Cd3Se2Te (space group #156), +3% biaxial strain in the (0001) plane, other dimensions held
functional: r2SCAN
remark: without LO-TO splitting
highest-frequency Γ mode without LO–TO splitting: 177 cm-1

Hg3SSeTe (space group #44)
functional: PET-OMat-S (machine-learned potential)
remark: without LO-TO splitting
highest-frequency Γ mode without LO–TO splitting: 140 cm-1

HgCu2SiSe4 (space group #82)
functional: PET-OMat-S (machine-learned potential)
remark: without LO-TO splitting
highest-frequency Γ mode without LO–TO splitting: 355 cm-1

galena (PbS) (space group #225), +2.4% uniaxial strain along [001]
functional: PBE+SOC
remark: without LO-TO splitting
highest-frequency Γ mode without LO–TO splitting: 46 cm-1
experiment: unstrained PbS (Fm-3m): highest zone-centre phonon = 65 cm⁻¹ (at 300 K)

Tl2OsBr6 (space group Fm-3m), on the lattice of K2OsBr6
functional: PBEsol
remark: without LO-TO splitting
highest-frequency Γ mode without LO–TO splitting: 226 cm-1

ordered GaP0.5As0.25Sb0.25 (space group #111)
functional: PBE
remark: without LO-TO splitting
highest-frequency Γ mode without LO–TO splitting: 318 cm-1

Zr3Si3N8 (space group P-6)
functional: PET-OMat-S (machine-learned potential)
remark: without LO-TO splitting
highest-frequency Γ mode without LO–TO splitting: 922 cm-1

Sn2CO (space group #166)
functional: SevenNet-l3i5 (machine-learned potential)
remark: without LO-TO splitting
highest-frequency Γ mode without LO–TO splitting: 376 cm-1

TaNaSeS (space group #187)
functional: LDA
remark: without LO-TO splitting
highest-frequency Γ mode without LO–TO splitting: 387 cm-1

CuAu-ordered Ga2AsSb (space group P-4m2), +2.4% biaxial strain in the (001) plane, other dimensions held
functional: LDA
remark: without LO-TO splitting
highest-frequency Γ mode without LO–TO splitting: 230 cm-1

CuPt-ordered GaP0.5As0.5
functional: SevenNet-l3i5 (machine-learned potential)
remark: without LO-TO splitting
highest-frequency Γ mode without LO–TO splitting: 326 cm-1

WO3 (space group #221)
functional: SevenNet-l3i5 (machine-learned potential)
remark: without LO-TO splitting
highest-frequency Γ mode without LO–TO splitting: 587 cm-1

D022 Al3Ti
functional: LDA
remark: without LO-TO splitting
highest-frequency Γ mode without LO–TO splitting: 358 cm-1

ordered Ge0.5Sn0.5O2 (space group #65), +1.5% uniaxial strain along [010]
functional: SevenNet-l3i5 (machine-learned potential)
remark: without LO-TO splitting
highest-frequency Γ mode without LO–TO splitting: 734 cm-1

NbN (space group #194), on the lattice of HfN
functional: r2SCAN
remark: without LO-TO splitting
highest-frequency Γ mode without LO–TO splitting: 616 cm-1

NiCu3Al4 (space group Pmmm)
functional: PET-OMat-S (machine-learned potential)
remark: without LO-TO splitting
highest-frequency Γ mode without LO–TO splitting: 327 cm-1